DFT results

compound, space group, case, theory, result, experimental value
RbNaMg2P2, P4mm, -, Hartree-Fock, elastic constant C13 10.53 GPa; elastic constant C33 25.53 GPa; elastic constant C44 9.17 GPa; Poisson's ratio (Hill average) 0.214, -
K3BiAs6Se12, P-3, "neutral K interstitial, 44-atom cell", r2SCAN, largest shift of a host atom 1.765 Å, -
Pt13Ag3, Amm2, "In at the Ag position (In_Ag) (next to 1 Ag and 11 Pt), 1 out of 6", PBEsol, density of states within about 0.4 eV of the Fermi level 1.150 states/eV per atom, -
Sc2HfGa, P4/mmm, -, HSE12s, computed band gap 0.00 eV, -
BeZnS2, I-42d, "B substituting for Zn, 1 in 8", MACE-MPA-0 (machine-learned potential), substitution energy 2.42 eV, -
AcHO2 (010), P21/m, thickness t = 12.2 Å, PBEsol, surface energy 0.70 J/m², -
Pt7Ag5, C2/m, "neutral missing Pt atom (v_Pt) (next to 6 Ag and 6 Pt), cell size N_atoms = 36", r2SCAN, density of states within about 0.4 eV of the Fermi level 0.648 states/eV per atom, -
Hf3Si2, P4/mbm, "neutral missing Hf atom (v_Hf) (6-fold site), 30-atom host supercell, Hf-rich regime", PBEsol, formation energy 4.09 eV, -
MgYPt4Al2 (11-20), R-3m, thickness t = 6.4 Å, PBEsol, computed band gap 0.00 eV, -
Hg2Zn3SeS2Te2, Cm, -, PET-OMat-S (machine-learned potential), formation energy -0.41 eV per atom, -
Y3GeTe2, Immm, -, PBEsol, density of states within about 0.4 eV of the Fermi level 0.327 states/eV per atom, -
CdI2-type SiS2, P-3m1, "Ir substituting for Si, 1 in 9", PET-OMat-S+D3(BJ) (machine-learned potential), substitution energy 0.69 eV, -
Rb2RhCo2S4 (110), Fmmm, thickness t = 7.4 Å, HSE06, electron affinity 3.76 eV, -
V5W4Ru (101), P4/mmm, thickness t = 8.9 Å, r2SCAN, mean distance to the nearest neighbour 2.550 Å; distance between the film's outermost nuclei 7.983 Å; shortest distance between two atoms 2.395 Å, -
Mg3RuZn8, P3m1, -, r2SCAN+SOC, density of states within about 0.4 eV of the Fermi level 0.235 states/eV per atom, -
RhPtSi, F-43m, "Zn at the Pt position (Zn_Pt), 1 out of 8", SG4, density of states within about 0.4 eV of the Fermi level 0.272 states/eV per atom, -
LiBiZr2O6, R3, "F at the O position (F_O) (site 2 of 2), 8.33% F-doped", HLE16, net spin moment of the cell 0.999 μB; largest spin moment on one atom 0.464 μB, -
PtTe5 (100), P2/m, thickness t = 20.4 Å, PBEsol, work function 4.72 eV, -
Hf5ScRu4Ni2, I4/mmm, -, PBEsol, density of states within about 0.4 eV of the Fermi level 0.612 states/eV per atom; shear modulus (Hill average) 75.81 GPa; Young's modulus (Hill average) 199.9 GPa; highest zone-centre vibration of the computed cell 274.2 cm⁻¹; energy of mixing from Sc3Ru2Ni and Hf3Ru2Ni in the P4/mmm structure -12.04 meV/atom; Poisson's ratio (Hill average) 0.319, -
Ge8SiC, Imm2, "Sb at the Si position (Sb_Si), 1 out of 5", PBEsol, density of states within about 0.4 eV of the Fermi level 0.130 states/eV per atom, -
GaN (gallium mononitride), -, "Sc at the Ga position (Sc_Ga), 1 out of 18", HSE06, computed widest gap near the Fermi level 3.332 eV; computed gap between filled and empty levels 3.332 eV, "undoped GaN (wurtzite, P63mc): band gap = 3.5 eV"
Mg2RhCoSb2, C2/c, "Fe at the Rh position (Fe_Rh), 1 out of 4", PBEsol+DMFT, largest lasting moment of a d shell in the paramagnet 1.448 μB; largest instantaneous moment of a d shell 2.074 μB, -
Sr2Sn2ZnCdSb4, Cm, -, r2SCAN, mean distance from Zn to its 4 nearest neighbours 2.802 Å; mean distance from Cd to its 4 nearest neighbours 2.912 Å, -
Fe3Pt2Pd (001), P2/m, thickness t = 19.6 Å, PBEsol, density of states within about 0.2 eV of the Fermi level 0.779 states/eV per atom; spin polarisation near the Fermi level -50.81 %; largest spin moment on one atom 3.005 μB, -